DFT results

| formula | symmetry | case | theory | remark | result | expt. |
|---|---|---|---|---|---|---|
| Ag₂Cu₇(112̄0) surface | R3̄, rhombohedral | film thickness 9.1 Å | DFT-PBEsol | - | surface energy γ 1.52 J/m² | - |
| chalcopyrite CdGeP2 | I-42d | Si substituting for P, 6.25% Si | hybrid DFT (HSE06) | - | theoretical largest Eg near the Fermi energy 0.849 eV; theoretical gap between the highest occupied and lowest unoccupied levels 0.444 eV; cell spin magnetic moment 1 μ_B; maximum spin magnetic moment on a single atom 0.261 μ_B | undoped CdGeP2 (I-42d): band gap 1.72 eV |
| half-Heusler ZrNiGe | F-43m | (110) surface, 4.1 Å film | HSEsol+SOC | - | theoretical electronic band gap 0.64 eV | - |
| MoTa₇ | Im3̄m, cubic | neutral Mo antisite on the Ta site (MoTa) (next to 8 Ta), supercell size: 32 atoms, chemical potential limit: Ta-rich | PET-OMat-S (machine-learned potential) | - | formation energy -0.17 eV | - |
| CoNi₂Si₄Ti₂ | P3m1, trigonal | - | SevenNet-0 (machine-learned potential) | - | Voigt–Reuss–Hill shear modulus 15.02 GPa; Hill Young's modulus EH 43.62 GPa; elastic constant C11 211.0 GPa; elastic constant C12 128.1 GPa; elastic constant C13 119.7 GPa; elastic constant C33 203.3 GPa | - |
| HfSi2 | P6222 | (11-20) surface, 10.6 Å film | r²SCAN+D3(BJ)-ATM | - | WF 3.44 eV | HfSi2 (Cmcm): work function 4.51 eV (298 K) |
| Zr3S | Cmcm | P substituting for S, 1 in 6 | DFT (r2SCAN) | - | electronic DOS in a window of about ±0.4 eV centered on the Fermi energy 0.644 states/eV per atom | - |
| Bi₂LaY | R3̄m, rhombohedral | neutral Y antisite on the La site (YLa), supercell of 28 atoms | DFT-PBEsol | - | electronic DOS in a window of about ±0.4 eV centered on the Fermi energy 0.188 states/eV per atom | - |
| ordered SnAs₀.₈P₀.₂(100) surface | I4/mmm, tetragonal | film thickness 8.0 Å | DFT-PBEsol | - | surface energy γ 0.58 J/m² | - |
| CdSeSnTe | R3m, rhombohedral | two-dimensional crystal, thickness 1 layer | vdW-DF-C09 | doubtful | ionization potential (IP) 4.86 eV | - |
| Al₂GeO₅ | Cmcm, orthorhombic | - | DFT-PBEsol | - | atomic volume 10.0 Å3/atom | - |
| Cr₃Hf₂W | R3̄m, rhombohedral | - | mBEEF | - | electronic DOS in a window of about ±0.4 eV centered on the Fermi energy 0.681 states/eV per atom | - |
| InMo₅V₆ | Immm, orthorhombic | - | HSE12s | - | electronic DOS in a window of about ±0.4 eV centered on the Fermi energy 0.634 states/eV per atom | - |
| Br₂SeSr₂ | R3̄m, rhombohedral | two-dimensional crystal, thickness 1 layer | LDA (VWN) | - | theoretical smallest direct gap 3.604 eV | - |
| BNb₄Si(101) surface | P4/mcc, tetragonal | film thickness 7.6 Å | hybrid DFT (HSE06) | - | WF 3.51 eV | - |
| K₂NbO₆Ta | Imm2, orthorhombic | neutral O-site vacancy (VO) (site 2 of 3), 30-atom host supercell, chemical potentials taken from the elemental phases | r²SCAN+D3(BJ) | doubtful: it includes the strain energy of another functional's geometry | formation energy 6.33 eV | - |
| Heusler AlFe₂Mn(110) surface | Fm3̄m, cubic | film thickness 6.0 Å | DFT-PBEsol | not the ground state | total magnetic moment per atom 0.97 Bohr magnetons per atom | - |
| L12 InPt₃ | Pm3̄m, cubic | Sb atom occupying a Pt lattice site (SbPt), substitution level 1/24 | DFT (r2SCAN) | - | lattice constant a 4.032 Å; average of the 12 shortest interatomic distances from the doping site 2.873 Å; relative change in volume per atom 1.310 % | - |
| Cu₃Mo₂O₁₂W₂Y | C2/m, monoclinic | - | EV93 | - | total magnetic moment per atom 0.21 Bohr magnetons per atom | - |
| Ru₃Si₂W | P4/mmm, tetragonal | Ge atom occupying a Si lattice site (GeSi), 5.56% Ge doping | DFT-PBEsol | doubtful | electronic DOS in a window of about ±0.4 eV centered on the Fermi energy 0.435 states/eV per atom | - |
| fergusonite LaNbO4 | C2/c | V substituting for La, 1 in 4 | MVS | - | cell spin magnetic moment 2.001 μ_B; maximum spin magnetic moment on a single atom 1.810 μ_B | - |
| Ti4Al5 | I4/mmm | - | r²SCAN+rVV10 | - | electronic DOS in a window of about ±0.4 eV centered on the Fermi energy 0.726 states/eV per atom | - |
| CoO₄Pt | I4₁md, tetragonal | Fe atom occupying a Co lattice site (FeCo), substitution level 1/4 | hybrid DFT (HSE06) | - | electronic DOS in a window of about ±0.4 eV centered on the Fermi energy 0.122 states/eV per atom; DOS spin polarization near EF -91.07 %; cell spin magnetic moment 5 μ_B; maximum spin magnetic moment on a single atom 1.679 μ_B | - |
| SrRuFeO6 | P312 | - | hybrid DFT (HSE06) | - | heat of formation -1.45 eV per atom | - |